First-principles data

When In3GaN4 (P3m1, trigonal) (+2% (0001) biaxial strain) is calculated with GFN1-xTB (tight binding), the mean atomic volume is 17 Å^3/atom.

When ZrHf5C6 (C2/m, monoclinic) is calculated with PW91, the mean atomic volume is 13 Å^3/atom.

When copper gallium sulfide (P3m1, trigonal) (-2% (10-10) biaxial strain) is calculated with PET-OMAD-S (machine-learned potential), the mean atomic volume is 18 Å^3/atom. When unstrained CuGaS2 (I-42d) is measured, the volume is 18.75 Å³/atom (diffraction).

We ran PBE+D3(BJ) on AlB5P6 (Amm2, orthorhombic) and found that its mean atomic volume is 16 Å^3/atom.

We ran PET-OMAD-S (machine-learned potential) on Ga2AlAs2Sb (Imm2, orthorhombic) (-1.5% strain applied along the [100] axis) and found that its mean atomic volume is 25 Å^3/atom.

We ran GGA-PBE on titanium dioxide (P4_2/nmc, tetragonal) (pressure: 8 GPa) and found that its mean atomic volume is 10 Å^3/atom. As measured, TiO2 (P42/mnm) at ambient pressure has a volume of 10.41 Å³/atom (diffraction).

We ran LDA on SnSi11 (R3) (+3% biaxial strain in the (0001) plane) and found that its mean atomic volume is 22 Å^3/atom.

When Sn4Ge3Si3 (R3m) is calculated with GFN1-xTB (tight binding), the mean atomic volume is 27 Å^3/atom.

We ran PET-OMAD-S (machine-learned potential) on Zr3TiO8 (I-42m, tetragonal) and found that its mean atomic volume is 11 Å^3/atom.

We ran PET-OMat-S (machine-learned potential) on Mg3PAs (Pmm2, orthorhombic) (+2% (001) biaxial strain) and found that its mean atomic volume is 24 Å^3/atom.

We ran PET-OMat-S (machine-learned potential) on LaInSb (I4_1md, tetragonal) and found that its mean atomic volume is 32 Å^3/atom.

We ran GGA-PBE on LiC (Immm, orthorhombic) (+1.5% strain applied along the [001] axis) and found that its mean atomic volume is 12 Å^3/atom. Measurements on unstrained LiC (Immm) find a volume of 11.99 Å³/atom (diffraction).

We ran GGA-PBE on NbV4Ni4P4 (I4/m, tetragonal) and found that its mean atomic volume is 12 Å^3/atom.

When GeHg2SnO5 (P3m1, trigonal) (pressure: 1.5 GPa) is calculated with PBE+D3(BJ), the mean atomic volume is 14 Å^3/atom.

When Y2Re4SiGeC2 (Amm2, orthorhombic) (pressure: 12 GPa) is calculated with PET-OMAD-S (machine-learned potential), the mean atomic volume is 15 Å^3/atom.

When IrNiGe2 (Pmn2_1, orthorhombic) is calculated with PET-OMAD-S (machine-learned potential), the mean atomic volume is 14 Å^3/atom.